DFT results

When a neutral Pt vacancy (site 3 of 3) in PdPt3Ge2 (Pmc21) (24-atom cell) is calculated with PBEsol, the DOS near EF (about ±0.4 eV) is 0.223 states/eV per atom. When the neutral H vacancy (VH) in rhombohedral YHBr₂ (R3m) (pure-element reservoirs, 28-atom supercell) is calculated with r2SCAN+D3(BJ), the ΔEf is 1.19 eV. When Br replacing O (BrO) in alpha-gallia (1 of 24 replaced) is calculated with PBEsol, the energy of substitution is 6.58 eV. We ran PBEsol+DMFT on the (110) surface of RuCoCu2 (P4/mmm) (7.1 Å film) and found that its long-time d-shell moment in the paramagnet (maximum over sites) is 1.622 μB, its maximum instantaneous local moment of a d shell is 1.850 μB and its quasiparticle mass enhancement is 3.040. When Fe replacing Si (FeSi) in orthorhombic Ru₂Si (ruthenium silicide) (Pnma) (1 of 8 replaced) is calculated with r2SCAN, the lattice parameter along the a axis is 5.231 Å, the cell parameter along the b axis is 3.990 Å, the lattice constant c is 7.439 Å, the average nearest-neighbor distance at the 10-coordinate dopant site is 2.531 Å and the change in average atomic volume is -0.359 %. We ran PBEsol+SOC on CeSF (P4/nmm) and found that its net magnetic moment μ is 0.28 μB per atom. When Sc replacing Y (ScY) in hexagonal YCuSi (yttrium copper silicide) (P6₃/mmc) (1 of 8 replaced) is calculated with PET-OMAD-S (machine-learned potential), the energy of substitution is 0.31 eV. When the (101) surface of Ta2Ge (I4/mcm) (10.0 Å film) is calculated with r2SCAN, the workfunction is 4.03 eV. When S replacing Se (SSe) (next to 3 Na, 2 Sc and 1 Y) in monoclinic Na₂YScSe₄ (sodium yttrium scandium selenide) (P2/m) (with 12.5% sulfur) is calculated with PBEsol, the calculated largest spacing between adjacent energy levels near the Fermi level is 1.394 eV and the calculated HOMO-LUMO gap is 1.394 eV. We ran r2SCAN on the (001) facet of tetragonal Ba₂MnO₄ (barium manganese oxide) (I4/mmm) (13.1-Å-thick slab) (remark: not the ground state) and found that its net magnetic moment μ is 0.43 μB per atom. We ran WC on monoclinic LiCa₂Y₃S₆ (lithium calcium yttrium sulfide) (C2/m) and found that its cell volume per atom is 20.7 Å^3/atom. We ran r2SCAN on the (112̄0) facet of rhombohedral Ir-Co-Ni-Ga compound IrCo₂NiGa₄ (R3̄m) (4.1-Å-thick slab) and found that its workfunction is 4.88 eV. When the (101̄1) facet of rhombohedral Co₅Te₆ (cobalt telluride) (R3̄) (16.2-Å-thick slab) is calculated with MACE-MPA-0 (machine-learned potential), the surface energy is 0.51 J/m2. When Nb (Fd-3m) is calculated with HISS, the cell volume per atom is 18.5 Å^3/atom. In experiments on Nb (Im-3m), the volume is 18.07 Å³/atom (diffraction). When orthorhombic Zn₃NiO₄ (zinc nickel oxide) (Cmmm) is calculated with PBEsol+U (remark: not the ground state), the cell volume per atom is 9.0 Å^3/atom. We ran HSE06 on the (11-20) surface of rhombohedral BaBiO3 (R-3) (12.4 Å film) and found that its mean NN distance is 2.182 Å, its film thickness measured between the outermost atomic centers is 11.46 Å and its minimum atomic pair distance r_min is 1.978 Å. When orthorhombic Sr-Ca-Zn compound SrCa₅Zn₆ (Cmmm) is calculated with r2SCAN, the lattice parameter along the a axis is 5.258 Å, the cell parameter along the b axis is 15.77 Å, the lattice constant c is 7.275 Å, the ρ_calc is 3.745 g/cc, the mean NN distance is 3.145 Å and the minimum atomic pair distance r_min is 3.125 Å. We ran PBEsol on a neutral interstitial H atom (Hᵢ) in tetragonal Hf-Pt-Cu compound HfPt₆Cu (P4/mmm) (supercell size: 32 atoms) and found that its DOS near EF (about ±0.4 eV) is 0.712 states/eV per atom. We ran PET-OMat-S (machine-learned potential) on the (110) facet of tetragonal Ga₂SiSe (I4̄2d) (6.0-Å-thick slab) and found that its surface energy is 0.62 J/m2. When Si substituting for Ge in Y3CuGeSe7 (P63) (1 in 4) is calculated with HSE06, the calculated largest spacing between adjacent energy levels near the Fermi level is 2.190 eV and the calculated HOMO-LUMO gap is 2.190 eV. When cubic RaTe (radium telluride) (Fm3̄m) is calculated with N12-SX, the calculated minimum direct energy gap is 2.874 eV. We ran PET-OMat-S+D3(BJ) (machine-learned potential) on HfZr2S3Se3 (Cm) and found that its K0 is 41 GPa. When the (110) surface of Ag3Cu2 (P4mm) (6.1 Å film) is calculated with HSE06 (remark: doubtful: it includes the strain energy of another functional's geometry), the surface energy is 0.97 J/m2. When the (112̄0) facet of rhombohedral Co-Cu-Al compound CoCuAl₃ (R3m) (4.1-Å-thick slab) is calculated with EAM (force field), the surface energy is 1.41 J/m2. We ran PBEsol on the (101) surface of HfTi3Mn2 (P4/mmm) (8.6 Å film) and found that its net magnetic moment μ is 0.16 μB per atom. When the (010) facet of monoclinic SbGaS₂Te (Cc) (18.6-Å-thick slab) is calculated with r2SCAN, the ionization potential (IP) is 5.44 eV. We ran r2SCAN on Ag replacing Mo (AgMo) in tetragonal TiWMo₂Si₈ (titanium tungsten molybdenum silicide) (P4/mmm) (1 of 8 replaced) and found that its energy of substitution is 4.39 eV. When Ta replacing Ge (TaGe) in cristobalite-like germanium(IV) selenide (I4̄2d) (1 of 10 replaced) is calculated with LDA (remark: doubtful: the moment doesn't fit the electron count, so bands are partly filled on this k-mesh), the total magnetic moment per cell is 0.681 μB and the largest local magnetic moment (spin contribution) is 0.245 μB. When the (001) facet of cubic NiBiSe (nickel bismuth selenide) (P2₁3) (9.2-Å-thick slab) is calculated with HISS (remark: doubtful: it includes the strain energy of another functional's geometry), the surface energy is 0.45 J/m2. When the (110) facet of cubic Ca-Zn compound CaZn (Pm3̄m) (20.4-Å-thick slab) is calculated with optB86b-vdW, the DOS near EF (about ±0.2 eV) is 0.740 states/eV per atom. We ran HSE06 on Te replacing In (TeIn) in hexagonal yttrium indate (P6₃cm) (1 of 6 replaced) (remark: doubtful: it includes the strain energy of another functional's geometry) and found that its energy of substitution is 3.86 eV. When a slab cut parallel to the (100) plane of Ti-Ga-Al compound Ti₃GaAl₂ (film thickness ca. 8 Å, Miller indices {112} referred to the underlying tetragonal lattice) is calculated with r2SCAN, the workfunction is 4.02 eV.